DFT-r2SCAN gives RaLa₂U₂O₁₀ (R3̄m) a shear modulus μ of 50 GPa and an E-modulus of 134 GPa.
DFT-PBE predicts that L21 Co₂CrSi has a formation energy per atom of -0.3 eV per atom.
DFT-PBE predicts that Tb₂CuGe₄O₁₂ (P1̄) has a mass density of 5.47 g/cm3 and an energy relative to the most stable decomposition products of 8 meV atom⁻¹.
DFT-r2SCAN gives Mn₅Ge₂P (Cmcm) (remark: the magnetic order is undecided) a net magnetization of 1.8 Bohr magnetons per atom.
DFT-r2SCAN gives Ta3Ni4Ru2Ga3 (I4/mmm) a volume of 14 Å³ per atom.
DFT-r2SCAN predicts that K₂NaCuF₆ elpasolite has a volume of 14 Å³ per atom.
r2SCANh gives AgAl₃S₅ (Cm) a calculated electronic band gap of 2.8 eV.
DFT-r2SCAN predicts that alpha-LiAlSi₂O₆ has a volume of 10 Å³ per atom. When it is measured, the volume is 9.73 Å³/atom (293 K, diffraction).
r2SCAN linear response predicts that Na₅Co₂S₄Br (I4mm) has a spin-wave bandwidth (linear response) of 91 meV, a θCW (linear response) of -490 K and a linear-response magnon speed of 42.6 km/s.
r2SCAN+rVV10 predicts that CsSrBrCl₂ (P4/mbm) has a mass density of 3.37 g/cm3 and an energy of cohesion of 3.91 eV per atom.
DFT-r2SCAN gives NaTcO(AsO4) (C2/c) a formation energy per atom of -1.7 eV per atom.
optB86b-vdW gives LuSBr (Pmmn) a net magnetization of 0.0 Bohr magnetons per atom.